Simulation summary

In the lab, Mg2Th (Fd-3m) shows a volume of 26.23 Å³/atom (diffraction). PBE gives C15 Mg2Th a cell volume per atom of 26.1 Å3/atom.
r2SCAN predicts that the (111) surface plane of PPd8 (space group Pnma, #62) has an E_surf of 1.48 J/m^2.
r2SCAN (Freysoldt) predicts that silicon-doped AlGaN alloy (38% Al, doping level 10^17.5 cm^-3, growth conditions T = 1300 °C and Δμ(N) = −1 eV) has a log₁₀(n/cm⁻³) of 17.31, a log₁₀(([V_cat]_free + [V_cat]_bound)/cm⁻³) of 5.766 and a supersaturation μ − μ_sat of the donor species of -1.13 eV.
r2SCAN gives AlMoO8Re (space group P21/m, #11) a volumetric mass density of 4.57 g/cm^3, an energy relative to competing phases of 6 meV per atom and a cohesive energy of 5.80 eV per atom.
r2SCAN gives Ce3Co2Ge2 (space group Immm) a calculated band gap Eg of 0.00 eV.
HSE06 predicts that AlCu2O4Sc (space group C2/m, #12) has a calculated direct band gap of 3.48 eV, a volumetric mass density of 4.80 g/cm^3 and an energy relative to competing phases of 54 meV per atom.
PBEsol gives Si: silicon with 1 B, 1 O and 1 H added, and 2 Si removed, structure 7efd51 an energy change from the start of -0.40 eV.
PBEsol gives Li2SiO3 (space group C2221) a calculated band gap Eg of 5.32 eV.
r2SCAN+rVV10 predicts that Zn2SnS4 (space group I-42m) has a magnetic moment of 0.00 μ_B/atom.
PBE gives H–Si–Si(O)(O)–NH2 dimers a destabilization energy from strain and crowding of 0.63 eV per dimer and an E_ion of 3.94 eV.
r2SCAN gives Sr2DyCu3O6 (space group P4/mmm) a volumetric mass density of 6.31 g/cm^3 and an energy relative to competing phases of 27 meV per atom.
r2SCAN+rVV10 predicts that O6ReTa (space group R3, #146) has a cell volume per atom of 12.9 Å3/atom.